1. trigonal ordered Cd₀.₅Zn₀.₅Se₀.₅Te₀.₅ [#156], -1.5% biaxial strain in the (0001) plane: mBEEF volume 29 Å3/atom
2. tetragonal ordered Mg₀.₂₅Cd₀.₂₅Zn₀.₅Te [#82]: LDA volume 30 Å3/atom
3. rhombohedral ordered MgS₀.₈Te₀.₂ [#160]: r2SCAN+D3(BJ)-ATM volume 24 Å3/atom
4. L21 VNi₂Ga: LDA volume 11 Å3/atom [experimental value: volume 12.23 Å³/atom (diffraction)]
5. PbCdSn2Se4 [P2/m], +1.5% uniaxial strain along [100]: PBEsol volume 26 Å3/atom
6. orthorhombic HfZrCo₂Zn [#44], +1.5% uniaxial strain along [010]: r2SCAN volume 16 Å3/atom
7. SnPbGe4 [Cm]: MACE-MPA-0 (machine-learned potential) volume 28 Å3/atom
8. monoclinic ordered SnS₀.₂₅Te₀.₇₅ [#12]: PBEsol volume 29 Å3/atom